Compound  Symmetry  Theory  Result  experiment
triclinic RbCu2MnCl8  P-1  HSE  max abs(m) in Mn atomic spheres 3.73 μB; max abs(m) in Cu atomic spheres 0.68 μB; max abs(m) in Cl atomic spheres 0.14 μB  -
MgMnSc2O6  R-3  HSE  max abs(m) in Mn atomic spheres 2.63 μB  -
orthorhombic Na2TlCaF8  Pmmm  HSE  max abs(m) in F atomic spheres 0.26 μB  -
trigonal SrGaOsO6  P312  HSE  max abs(m) in Os atomic spheres 0.42 μB  -
monoclinic Fr3Fe2Cl8  C2/m  HSE  max abs(m) in Fe atomic spheres 3.75 μB  -
Sr2CoO2Br2  I4/mmm  HSE  max abs(m) in Co atomic spheres 2.52 μB  -
trigonal Cr3TeI6Cl  P3m1  HSE  max abs(m) in Cr atomic spheres 3.21 μB; max abs(m) in Te atomic spheres 0.39 μB; max abs(m) in I atomic spheres 0.10 μB  -
monoclinic K3Ca(AsO4)2  C2/m  HSE  max abs(m) in O atomic spheres 0.41 μB  -
monoclinic Na2MgRhO4  P2/m  HSE  max abs(m) in Rh atomic spheres 0.58 μB; max abs(m) in O atomic spheres 0.12 μB  -
NiSb3(PO4)6  R3  HSE  max abs(m) in Ni atomic spheres 2.26 μB  -
rhombohedral CsNi(SeO4)2  R-3  HSE  max abs(m) in Ni atomic spheres 0.95 μB  -
double perovskite Ca2MnReO6  -  HSE  max abs(m) in Mn atomic spheres 4.14 μB; max abs(m) in Re atomic spheres 0.37 μB  ordered moment 4.35 μB (monoclinic double perovskite, for Mn, 2 K, neutron powder diffraction), ordered moment 0.22 μB (monoclinic double perovskite, for Re, 2 K, neutron powder diffraction)
monoclinic Ag3ZnF7  Cm  HSE  max abs(m) in Ag atomic spheres 0.60 μB; max abs(m) in F atomic spheres 0.11 μB  -
triclinic KFe2O4(O2)  P-1  HSE  max abs(m) in Fe atomic spheres 3.16 μB; max abs(m) in O atomic spheres 0.53 μB  -
trigonal NaGaUCl6  P-31c  HSE  max abs(m) in U atomic spheres 1.88 μB  -
trigonal CaPtGeO6  P-31c  HSE  max abs(m) in Pt atomic spheres 0.46 μB; max abs(m) in O atomic spheres 0.22 μB  -